Simulation summary

Mg2GeSiN4 in Pc / DFT (PBEsol) / average volume per atom: 11.2 A^3/atom
sodium gallium telluride (NaGaTe2) in I-42d, #122 / GLLB-SC / calculated E_g (direct): 2.789 eV
Si2GeO6 in C222, #21, +1.6% uniaxial deformation along [100] / HSE06@PBE / calculated band-gap energy: 6.55 eV
15R-ZnS in R3m, #160 / r2SCAN+D3(BJ) / average volume per atom: 19.3 A^3/atom; vs experimental value: volume 19.85 Å³/atom (15-layer polytype, diffraction)
Pd5IrGeSi2 in Amm2, #38, +3% equibiaxial strain in (010) / DFT (PBE) / average volume per atom: 15.2 A^3/atom
Nb / DFT-LDA / mass density: 9.018 g/cm3 / mean nearest-neighbour distance: 2.812 angstrom / lattice parameter a: 3.246 angstrom / ⟨d⟩ from the Nb site to its 8 NNs: 2.812 angstrom; vs experimental value: density 8.57 g/cm³ (bc cubic, 293 K), a = 3.3 Å (body-centred cubic, 300 K, X-ray diffraction)
ordered Mo0.5W0.5SSe in P-6m2, #187, +1.5% equibiaxial strain in (0001) / PBE+D3(BJ) / average volume per atom: 19.0 A^3/atom
wurtzite SiC / DFT (PBEsol) / mass density: 3.219 g/cm3 / mean nearest-neighbour distance: 1.883 angstrom / lattice parameter a: 3.076 angstrom / length of lattice vector c: 5.048 angstrom / ⟨d⟩ from the C site to its 4 NNs: 1.887 angstrom; vs experimental value: density 3.2 g/cm³ (2H wurtzite, single crystal, X-ray density, X-ray diffraction), a = 3.081, c = 5.037 Å (2H, 300 K)
ordered PbS0.5Te0.5 in P4/mmm, #123 / WC / average volume per atom: 29.8 A^3/atom
GaAlN2 in P3m1, +2% uniaxial strain along [0001] / DFT (PBEsol) / wavenumber of the lowest-lying optical phonon at the Brillouin zone centre (negative if imaginary): 179.7 cm^-1 / average electronic part of the relative permittivity: 5.189 / orientationally averaged refractive index in the long-wavelength limit: 2.278 / n_e − n_o: 0.059; vs experimental value: Al0.5Ga0.5N (alloy, P63mc): electronic permittivity 4.4 (film, in the basal plane, infrared ellipsometry)
SbGaP2 in P3m1 / DFT (PBE) / mass density: 3.879 g/cm3 / mean nearest-neighbour distance: 2.465 angstrom / lattice parameter a: 3.847 angstrom / length of lattice vector c: 8.464 angstrom / ⟨d⟩ from the Sb site to its 4 NNs: 2.922 angstrom
niobium oxide (Nb2O5) in Cmmm, #65 / PW91 / calculated E_g (direct): 2.029 eV; vs experimental value: Nb2O5 (orthorhombic, Pbam): band gap 3.5 eV
SnHfO3 in Pm-3m / MACE-MPA-0 (machine-learned potential) (remark: without LO-TO splitting) / top zone-centre optical mode: 552 cm^-1
La2IrIn8 in P4/mmm / optB88-vdW / average volume per atom: 26.0 A^3/atom; vs experimental value: volume 24.79 Å³/atom (293 K, diffraction)
titanium yttrium tantalum oxide (TiYTa2O8) in C2, #5 / r2SCAN meta-GGA / calculated band-gap energy: 0.70 eV
intermetallic Ti3W4 in Fmmm, #69, -1.6% uniaxial deformation along [001] / PET-MAD-S 1.6 (machine-learned potential) / elastic strain energy: 2.632 meV atom⁻¹ / applied uniaxial stress (σ > 0 for tension): -3.258 GPa
LiInO2 in P-6m2 / DFT (PBE) / transverse sound velocity v_t of the polycrystalline aggregate: 3.021 km/s / elastic Debye temperature θ_D: 431.5 K
TaOBr3 in C2/m, #12 / rVV10 / average volume per atom: 24.9 A^3/atom
intermetallic ThHg2 in P6_3/mmc, #194, (10-10)-plane biaxial strain: -3.6%, cell clamped out of plane / MACE-MPA-0 (machine-learned potential) / wavenumber of the lowest-lying optical phonon at the Brillouin zone centre (negative if imaginary): 47.86 cm^-1
zirconium vanadium sulfide (ZrVS4) in P-6m2, #187, (0001)-plane biaxial strain: +1%, cell clamped out of plane / PBE+D3(BJ) / magnetic moment: 0.13 μB per atom
Ce2NAs in P3m1, #156 / PET-OMat-S (machine-learned potential) / wavenumber of the lowest-lying optical phonon at the Brillouin zone centre (negative if imaginary): 32.47 cm^-1
VNbC2 in P-6m2, -1% biaxial strain in the (0001) plane / PET-OMat-S (machine-learned potential) / elastic strain energy: 1.980 meV atom⁻¹ / average of the two in-plane principal stresses (tension taken as positive): -3.475 GPa
GeSe in P63/mmc / rVV10 / average volume per atom: 24.2 A^3/atom; vs experimental value: GeSe (Pnma): volume 22.91 Å³/atom (diffraction)
ordered Ge0.5Sn0.5S0.5Se0.5 in R3m, #160, +2% equibiaxial strain in (0001) / DFT-LDA / elastic strain energy: 5.314 meV atom⁻¹ / average of the two in-plane principal stresses (tension taken as positive): 1.891 GPa
3R-WS2, -2.4% equibiaxial strain in (0001) / vdW-DF-C09 / hole conductivity effective mass (directional harmonic mean): 0.731 m_e / elastic strain energy: 19.91 meV atom⁻¹ / average of the two in-plane principal stresses (tension taken as positive): -7.895 GPa; vs experimental value: WS2 (single layer, P63/mmc): hole mass 0.4 m_e (monolayer, film, 110 K, ARPES)
yttrium scandium aluminum arsenide (YSc2Al2As5) in R3m, #160 / DFT (PBE) / average volume per atom: 20.7 A^3/atom
nickel palladium germanide (Ni3PdGe4) in Pm, #6, +1.5% [001]/[010] shear strain / DFT (PBEsol) / mean nearest-neighbour distance: 2.362 angstrom / minimum distance from Ge to its nearest neighbors: 2.300 angstrom / maximum distance from Ge to its first-shell neighbors: 2.831 angstrom
tantalum nickel silicide (TaNiSi) in F-43m, #216 / DFT-LDA / density of electronic states g(E) within roughly 0.2 eV on either side of the Fermi level: 0.733 states/eV per atom / mean Fermi velocity ⟨v_F⟩: 3.810 10⁵ m/s
vanadium antimonide (V3Sb2) in R-3m, #166, -1% equibiaxial strain in (0001) / DFT (PBEsol) / density of electronic states g(E) within roughly 0.2 eV on either side of the Fermi level: 0.822 states/eV per atom
intermetallic CdBeTiPb2 in P4/nmm, #129 / PET-OMat-S (machine-learned potential) (remark: without LO-TO splitting) / top zone-centre optical mode: 439 cm^-1
MgAg2SiS4 in Pmn2_1, #31 / PET-OMat-S (machine-learned potential) / E_f: -0.66 eV per atom
intermetallic TiMoRu2 in P4/mmm, #123 / MACE-MPA-0 (machine-learned potential) / average volume per atom: 14.5 A^3/atom